Computed values

Mn4Si4Ti3 (space group Immm) by r²SCAN => net magnetic moment μ 0.00 μB/atom
BrI5Nb (space group Cm) by r²SCAN+rVV10 => mean Bader charge on niobium atoms 1.80 e, mean Bader charge on iodine atoms -0.28 e, mean Bader charge on bromine atoms -0.41 e
Pb3Yb5 (space group P63/mcm) by r²SCAN => formation energy per atom -0.65 eV atom⁻¹ [lab value: formation enthalpy = -0.598 eV/atom (298 K, Knudsen effusion mass spectrometry)]
AsBaFIr (space group P4/nmm) by r²SCAN => elastic stiffness C11 164 GPa, elastic stiffness C12 64.9 GPa, elastic stiffness C13 57.7 GPa, elastic stiffness C33 109 GPa, elastic stiffness C44 47.2 GPa, elastic stiffness C66 63.0 GPa
Au2HfRh (space group P4/nmm) by r²SCAN => interband part of Im ε(ω) at a photon energy of 0.5 eV 46, interband part of Im ε(ω) at a photon energy of 0.75 eV 31, interband part of Im ε(ω) at a photon energy of 1 eV 18, interband part of Im ε(ω) at a photon energy of 1.25 eV 16, interband part of Im ε(ω) at a photon energy of 1.5 eV 20, interband part of Im ε(ω) at a photon energy of 2 eV 15
CuMg2Sc (space group Cmcm) by r²SCAN => R(450 nm) 56 %, R(550 nm) 69 %, R(633 nm) 71 %, R(650 nm) 70 %
KO4TiY (space group Pbcm) by r²SCAN => energy separation ΔE to the next valence band 0.00 eV
Ca2BiMnO6 (space group P21/m) by r²SCAN+U shifted to the HSE06 gap => refractive index n (λ → ∞) 2.30, high-frequency dielectric constant ε_∞ 5.30, refractive index at 589 nm 2.68, long-wavelength birefringence 0.175, birefringence Δn at 589 nm 0.646, direct absorption edge (α = 1 μm⁻¹) 1.99 eV
AcAgOS (space group P4/nmm) by r²SCAN => B/G ratio 2.05, compressional wave velocity 3.94 km/s, speed of sound (transverse waves) 2.14 km/s, Debye-averaged speed of sound 2.39 km/s, Debye temperature (Θ_D) 262 K, κ_min 0.62 W/mK
BiBr5Pb (space group P21/m) by r²SCAN+rVV10 => mean Bader charge on lead atoms 1.20 e, mean Bader charge on bismuth atoms 1.51 e, mean Bader charge on bromine atoms -0.54 e
LaNi3GaB (space group P6/mmm) by r²SCAN => La 5d partial density of states at the Fermi level per eV per La atom 0.87, La 4f partial density of states at the Fermi level per eV per La atom 0.068, Ni 3d partial density of states at the Fermi level per eV per Ni atom 0.61, Ga 4s partial density of states at the Fermi level per eV per Ga atom 0.024, Ga 4p partial density of states at the Fermi level per eV per Ga atom 0.28, B 2p partial density of states at the Fermi level per eV per B atom 0.30
In2Pd6Sb (space group P-62m) by r²SCAN (remark: metallic, and in good metals electrons carry most of the heat) => B/G ratio 4.09, compressional wave velocity 4.07 km/s, speed of sound (transverse waves) 1.75 km/s, Debye-averaged speed of sound 1.97 km/s, Debye temperature (Θ_D) 228 K, κ_min 0.64 W/mK
B4CrV (space group P6/mmm) by r²SCAN => ρ × λ (worst axis) 18.3 ×10⁻¹⁶ Ω m²
U4RhGa12 (space group Im-3m) by r²SCAN => U 6d partial density of states at the Fermi level per eV per U atom 0.24, U 5f partial density of states at the Fermi level per eV per U atom 0.55, Rh 4d partial density of states at the Fermi level per eV per Rh atom 0.19, Ga 4s partial density of states at the Fermi level per eV per Ga atom 0.014, Ga 4p partial density of states at the Fermi level per eV per Ga atom 0.094
MgO6PoRa2 (space group Fm-3m) by r²SCAN shifted to the HSE06 gap => refractive index n (λ → ∞) 2.09, high-frequency dielectric constant ε_∞ 4.37, refractive index at 589 nm 2.39, direct absorption edge (α = 1 μm⁻¹) 2.09 eV, calculated energy difference ΔE (absorption onset minus band gap) 0.31 eV, direct absorption edge (α = 10 μm⁻¹) 3.32 eV
NiTaZn (space group Pmma) by r²SCAN => cell volume per atom 13.9 A^3/atom